Ba3In2Bi4 (010) [C2/m], film 4.9 angstroms in thickness; optB88-vdW; calculated band gap: 0.00 eV
Mg2Pd3Sn [P-3m1], (10-10) surface, 11.7 Å film; MS0; calculated band gap: 0.00 eV
ScZr2Zn3 (110) [P4/mmm], film 9.3 angstroms in thickness; DFT-HSE06; calculated band gap: 0.00 eV
CuAgCdSnSe4 [C2]; r2SCAN-L; calculated band gap: 0.00 eV
MgRh2Si [Cmcm], (001) surface, 7.0 Å film; DFT-PBEsol; calculated band gap: 0.00 eV
SrCrO4 [I41/a], (001) surface, 9.2 Å film; DFT-HSE06; calculated band gap: 4.00 eV; vs experiment: bulk SrCrO4 (monazite-type, P21/c): band gap = 2.45 eV (optical absorption)
Rb2TeO2F4 [I4/m]; DFT-r2SCAN; calculated band gap: 4.10 eV
SrSnS2 [P21/m]; HSE12s; calculated band gap: 0.83 eV
ordered BiSbSTe1.5Se0.5 [Cm]; HSE06@PBE; calculated band gap: 0.86 eV
ordered ZnZr0.5Ti1.5O5 [Cm]; DFT-HSE06; calculated band gap: 4.35 eV
Fe4PdNi5 [Pmmm]; HSE03; calculated band gap: 0.00 eV
Mg3STe2 [Imm2]; DFT-PBEsol (remark: doubtful: it relaxed to a cell whose proportions differ from the given one's by over 8%); calculated band gap: 1.89 eV